First-principles data

Experimentally, SnO2 (P42/mnm) has a band gap of 3.6 eV (0 K).
Task: estimate the HISS result for cubic SnO2 (space group #205).
Answer: theoretical widest DOS gap near the Fermi level EF 4.086 eV and theoretical HOMO-LUMO energy gap ΔEHL 4.086 eV

When SnS2 (P-3m1) is measured, the band gap is 2.28 eV (single crystal, XPS and inverse photoemission).
Task: estimate the DD-r2SCANH result for SnS2 (space group #227).
Answer: theoretical widest DOS gap near the Fermi level EF 2.413 eV and theoretical HOMO-LUMO energy gap ΔEHL 2.413 eV

Task: estimate the r2SCANh result for LiNi2IO6 (space group #146).
Answer: theoretical widest DOS gap near the Fermi level EF 2.935 eV, theoretical HOMO-LUMO energy gap ΔEHL 2.935 eV and largest local spin magnetic moment μ_spin 1.701 Bohr magnetons

As measured, undoped BaHgSe2 (Pmc21) has a band gap of 1.56 eV (optical diffuse reflectance spectroscopy).
Task: estimate the HSE result for a S_Se center (site 4 of 4) in BaHgSe2 (space group #26) (substitution level 1/16).
Answer: theoretical widest DOS gap near the Fermi level EF 1.596 eV and theoretical HOMO-LUMO energy gap ΔEHL 1.596 eV

Task: estimate the GGA-PBEsol result for AgGaSeTe (space group #24).
Answer: theoretical widest DOS gap near the Fermi level EF 0.232 eV and theoretical HOMO-LUMO energy gap ΔEHL 0.232 eV

Task: estimate the GW (G0W0@r2SCAN) result for an I_Cl center in AuCl (space group #141) (25% I-doped).
Answer: theoretical widest DOS gap near the Fermi level EF 3.826 eV and theoretical HOMO-LUMO energy gap ΔEHL 3.826 eV

Task: estimate the HSEsol result for Sb substituting for Ge (site 5 of 5) in GeC (space group P3m1) (20% Sb).
Answer: theoretical widest DOS gap near the Fermi level EF 1.204 eV, theoretical HOMO-LUMO energy gap ΔEHL 1.204 eV, cell spin magnetic moment 1 Bohr magnetons and largest local spin magnetic moment μ_spin 0.409 Bohr magnetons

Task: estimate the HISS result for BaB2VO6 (space group #148) (remark: doubtful).
Answer: theoretical widest DOS gap near the Fermi level EF 3.863 eV

Task: estimate the HSE result for Si substituting for As (site 1 of 2) in Al5As3Sb2 (space group Cm) (1 in 15).
Answer: theoretical widest DOS gap near the Fermi level EF 1.138 eV and theoretical HOMO-LUMO energy gap ΔEHL 0.000 eV

Q: What does HSE give for Sb substituting for Te in a sheet of Mo2SSe2Te (25% Sb)?
A: The theoretical widest DOS gap near the Fermi level EF is 0.982 eV, the theoretical HOMO-LUMO energy gap ΔEHL is 0.610 eV, the cell spin magnetic moment is 1 Bohr magnetons and the largest local spin magnetic moment μ_spin is 0.307 Bohr magnetons.

Q: What does DD-PBE0 give for a Te_Cl center in Ba2NCl (space group #166) (substitution level 1/7) (remark: doubtful: the k-mesh, or the interpolation on it, may be too coarse)?
A: The theoretical widest DOS gap near the Fermi level EF is 1.742 eV.

Task: estimate the HSE result for Sn substituting for Ge (site 2 of 3) in CaGeO3 wollastonite (space group P-1) (1 in 6).
Answer: theoretical widest DOS gap near the Fermi level EF 4.982 eV and theoretical HOMO-LUMO energy gap ΔEHL 4.982 eV

Q: What does r2SCAN+rVV10 give for a N_P center (site 8 of 8) in ordered In0.125Ga0.875P (space group #160) (substitution level 1/24)?
A: The theoretical widest DOS gap near the Fermi level EF is 0.534 eV and the theoretical HOMO-LUMO energy gap ΔEHL is 0.534 eV.

Q: What does HSE give for a Si_Bi center in Li2AgBiCl6 (space group #146) (substitution level 1/4)?
A: The theoretical widest DOS gap near the Fermi level EF is 1.920 eV, the theoretical HOMO-LUMO energy gap ΔEHL is 1.684 eV, the cell spin magnetic moment is 1 Bohr magnetons and the largest local spin magnetic moment μ_spin is 0.331 Bohr magnetons.

Q: What does r2SCAN0 give for ordered Mg0.25Cd0.25Hg0.5Te (space group #111)?
A: The theoretical widest DOS gap near the Fermi level EF is 1.847 eV and the theoretical HOMO-LUMO energy gap ΔEHL is 1.847 eV.

Task: estimate the HISS result for a Va_La (q = 0) center in LaY3O6 (space group #146) (periodic cell with 70 atoms).
Answer: theoretical widest DOS gap near the Fermi level EF 3.455 eV, theoretical HOMO-LUMO energy gap ΔEHL 2.891 eV, cell spin magnetic moment 3 Bohr magnetons and largest local spin magnetic moment μ_spin 0.804 Bohr magnetons

Task: estimate the HSE result for a Bi_S center (site 5 of 6) in HgZn5S6 (space group #156) (substitution level 1/24).
Answer: theoretical widest DOS gap near the Fermi level EF 0.691 eV and theoretical HOMO-LUMO energy gap ΔEHL 0.000 eV

Q: What does HSE give for a Va_Ga (q = 0) center (site 3 of 3) in Ga3Al2N2As3 (space group #8) (periodic cell with 40 atoms)?
A: The theoretical widest DOS gap near the Fermi level EF is 0.377 eV and the theoretical HOMO-LUMO energy gap ΔEHL is 0.000 eV.

Task: estimate the SCAN+rVV10 result for a Ge_Al center in titanite-type CaAlTaO5 (substitution level 1/4).
Answer: theoretical widest DOS gap near the Fermi level EF 4.227 eV and theoretical HOMO-LUMO energy gap ΔEHL 0.000 eV

Task: estimate the r2SCAN+D3(BJ) result for a Ba_Rb center (site 1 of 2) in hexagonal Rb2GeF6 (space group #186) (substitution level 1/8).
Answer: theoretical widest DOS gap near the Fermi level EF 4.143 eV and theoretical HOMO-LUMO energy gap ΔEHL 0.614 eV

Task: estimate the DD-r2SCANH result for a Va_N (q = 0) center (next to 1 Ge, 2 Y and 1 Zn) in YZnGeN3 (space group #9) (periodic cell with 36 atoms) (remark: doubtful).
Answer: theoretical widest DOS gap near the Fermi level EF 1.423 eV

Q: What does HSE give for an In_Hg center (site 1 of 2) in Hg2Zn4S5Se (space group #156) (substitution level 1/6) (remark: doubtful: the k-mesh, or the interpolation on it, may be too coarse)?
A: The theoretical widest DOS gap near the Fermi level EF is 1.038 eV.

Task: estimate the HSE result for a Pb_Ga center in ordered AgGaS1.5Te0.5 (space group #5) (substitution level 1/8).
Answer: theoretical widest DOS gap near the Fermi level EF 0.896 eV, theoretical HOMO-LUMO energy gap ΔEHL 0.435 eV, cell spin magnetic moment 0.999 Bohr magnetons and largest local spin magnetic moment μ_spin 0.146 Bohr magnetons

Task: estimate the r²SCAN result for Re substituting for Bi (site 1 of 2) in SrBi2O4 (space group C2/m) (1 in 8).
Answer: theoretical widest DOS gap near the Fermi level EF 1.473 eV and theoretical HOMO-LUMO energy gap ΔEHL 0.543 eV